| crystal | symmetry | case | theory | result | measured |
|---|---|---|---|---|---|
| BeGeLi2 | P63/mmc | - | r2SCAN | magnetization M 0.00 Bohr magnetons per atom | - |
| BrHgI | Cmc21 | - | HSE06 | calculated minimum direct band gap 2.90 eV | BrHgI (alloy, Cmc21): band gap = 2.7 eV (approximate absorption edge from UV-vis diffuse reflectance) |
| GeIrRb | P4/nmm | - | vdW-DF3-opt2 | density 7.62 g/cm^3; energy relative to competing phases -76 meV per atom; electronic DOS g(E_F) 0.17 per eV per atom | - |
| Cl6MgTi | R-3 | - | r²SCAN+rVV10 | calculated Kane energy parameter of the lowest vertical band-to-band transition 0.49 eV | - |
| Cl3IrLaY2 | P21/m | - | r²SCAN+rVV10 | V/N 27.9 A^3/atom | - |
| AsBrO | P21 | - | evGW0 | calculated band-gap energy 3.68 eV | - |
| B6CaSc2 | P6/mmm | - | r²SCAN, from the optical spectrum | conduction-electron plasma energy 4.14 eV | - |
| Ba6Br4O12Te4 | C2/m | - | r²SCAN+rVV10 | V/N 21.9 A^3/atom | - |
| S2SbTl | C2/c | - | r2SCAN | average electron effective mass 0.40 m₀ | - |
| LiO5SiU | Pnma | - | r2SCAN | magnetization M 0.00 Bohr magnetons per atom | - |
| LiBaSb | P-6m2 | - | r²SCAN+rVV10 | ΔH_f -1.13 eV per atom | - |
| GeMgRb2S4 | C2 | - | G0W0@r²SCAN (with r²SCAN's spin-orbit coupling added) | calculated direct bandgap E_g,dir (G0W0 with SOC) 4.99 eV; calculated difference between the direct and fundamental band gaps (G0W0+SOC) 0.02 eV | - |
| In2S3 | Cm | - | HSE06 | calculated minimum direct band gap 1.89 eV; density 3.48 g/cm^3; energy relative to competing phases 19 meV per atom | In2S3 (β, I41/amd): smallest direct gap = 2.0 eV (300 K, optical), density = 4.63 g/cm³ (300 K) |
| HgSi2O4 | Imma | - | PBE | average electron effective mass 0.72 m₀ | - |
| Li2O8Ti3Zn | R3m | - | the Bethe-Salpeter equation (on r²SCAN's bands) | total oscillator strength of the first bright excitonic transition 0.45 per nm³; E(S_1) − E(T_1) 39.3 meV; oscillator strength of the first bright exciton along its strongest polarization direction 0.7 per nm³; S_1 exciton binding energy (BSE) 0.688 eV; first bright exciton energy above S_1 29 meV | - |
| LuCd2 | P6/mmm | wavelength: 550, thickness: 10 | r²SCAN+rVV10 | minimum plasma frequency over polarization directions 5.40 eV; reflectance (550 nm) 53 %; LSPR quality factor −ε′/ε″ (λ = 550 nm) 0.56; color coordinate L* 78; a* value 7; b* (yellowness/blueness) 9 | - |
| AsSSc2 | R-3m | - | r2SCAN | r2SCAN square-wire resistivity ρ (w = 8 nm, T = 300 K) 37.3 μΩ·cm | - |
| NaCaSbTe3 | R3c | - | r2SCAN | magnetization M 0.00 Bohr magnetons per atom | - |
| Hg7As6O18 | R32 | - | r2SCAN | ΔH_f -1.00 eV per atom | - |
| AsCaLi | P63/mmc | - | r²SCAN+rVV10 | ε_s 33.4 | - |
| In4Ir4Sr3 | I-43m | - | r2SCAN | density 9.13 g/cm^3; atomisation energy per atom 4.40 eV per atom; electronic DOS g(E_F) 0.62 per eV per atom | - |
| PaP3 | C2/m | - | r2SCAN | magnetization M 0.00 Bohr magnetons per atom | - |
| Hg2BeSnS4 | I-42m | - | r2SCAN | ion-clamped dielectric constant 8.39; frequency of the lowest-lying optical mode 23 cm-1; maximum phonon frequency ω_max at Γ (with NAC) 512 cm-1; maximum principal refractive index n_max 3.00; mean Born dynamical charge on Sn 3.04 e | - |
| Ga3MgN3 | P3m1 | - | HSE06 | energy relative to competing phases 27 meV per atom | - |